Calculated properties

* trigonal As1 I1 Rh1 (P3m1), sheet, 2L: PBE+D3(BJ) density of states within about 0.2 eV of the Fermi level 0.585 states/eV per atom
* HfSnSiGeO8 (I-4): r²SCAN theoretical band gap 3.42 eV
* rhombohedral Co1 O3 Sn1 (R-3): r²SCAN+rVV10 (remark: doubtful: it includes the strain energy of another functional's geometry) formation energy -1.57 eV per atom
* Föppl-structure LiO: GGA-PBE theoretical widest gap near the Fermi level 2.039 eV, theoretical gap between filled and empty levels 2.039 eV [measured: optical gap = 3.0 eV (powder, 295 K, UV/Vis diffuse reflectance)]
* monoclinic Ge1 O8 Si1 Sn2 (C2): r²SCAN (remark: doubtful: the cell and its end members may not have kept one structure) energy of mixing from Ge3SiO8 and Sn3SiO8 in the C2 structure 92.14 meV/atom
* monoclinic InSe, sheet, 3L: HSE06@PBE theoretical band gap 1.98 eV [measured: InSe (gamma, layered, R3m): optical gap = 1.9 eV (few layers, 2 layers, photoluminescence)]
* w-BN (P63mc), (10-10) surface, 8.8 Å film: MS2 ionization potential 6.47 eV
* tetragonal Au1 Si3 Sr1 (I4mm), Cd-on-Au substitution (CdAu), ε_biaxial = +0.75%, strain plane (001) in the ordered-cell basis, doping level 1/9: r²SCAN substitution energy 1.43 eV